rhombohedral MgTi₄C₂S in R3̄m by DFT-r2SCAN => V/N 14 A^3/atom
Na2PdS2 in Cmc21 by DFT-r2SCAN => V/N 20 A^3/atom
Cs2ZrI6 in Fm-3m by DFT-r2SCAN => V/N 46 A^3/atom
rhombohedral RbAgF₆ in R3̄ by DFT-r2SCAN => V/N 16 A^3/atom
cubic LiTlSb in F4̄3m by DFT-r2SCAN => V/N 25 A^3/atom
rhombohedral NaInI₂ in R3̄m by r²SCAN+rVV10 => V/N 37 A^3/atom
orthorhombic RaTe₂O₅ in P2₁2₁2₁ by DFT-r2SCAN => V/N 19 A^3/atom
T′-La2PdO4 in I4/mmm by DFT-r2SCAN => V/N 15 A^3/atom [experiment: volume 14.82 Å³/atom (diffraction)]
TlCaF3 in Pm-3m by DFT-r2SCAN => V/N 18 A^3/atom
inverse perovskite Ti₃InN by r²SCAN+rVV10 => V/N 15 A^3/atom
rhombohedral GeCN₂ in R3̄m by r²SCAN+D4 => V/N 13 A^3/atom
monoclinic ZrSnO₄ in P2/c by r²SCAN+rVV10 => V/N 12 A^3/atom
trigonal CaZn₂P₂ in P3̄m1 by DFT-r2SCAN => V/N 19 A^3/atom [experiment: volume 19.31 Å³/atom (diffraction)]
Cs5KAs2 in P4/mmm by r²SCAN+rVV10 => V/N 40 A^3/atom
hexagonal Zr₇Nb in P6̄m2 by DFT-r2SCAN => V/N 23 A^3/atom
Sr(OH)Cl in P63mc by DFT-r2SCAN => V/N 19 A^3/atom
DyMoO4 in I41/a by DFT-r2SCAN => V/N 12 A^3/atom
tetragonal RbPt₃Bi₂ in I4/mmm by r²SCAN+rVV10 => V/N 27 A^3/atom
Sr3YSbTe3 in P4/mmm by r²SCAN+rVV10 => V/N 35 A^3/atom
rhombohedral PbSnBr₂ in R3̄m by r²SCAN+rVV10 => V/N 44 A^3/atom
tetragonal MgOs₂Si₂ in I4/mmm by DFT-r2SCAN => V/N 16 A^3/atom
cubic K₂Na(BF₄)₃ in P2₁3 by r²SCAN+rVV10 => V/N 15 A^3/atom
tetragonal Ag₂Cd₅In₄Se₁₂ in I4̄ by r²SCAN+rVV10 => V/N 28 A^3/atom
rhombohedral Ba₂NiRhF in R3m by r²SCAN+rVV10 => V/N 25 A^3/atom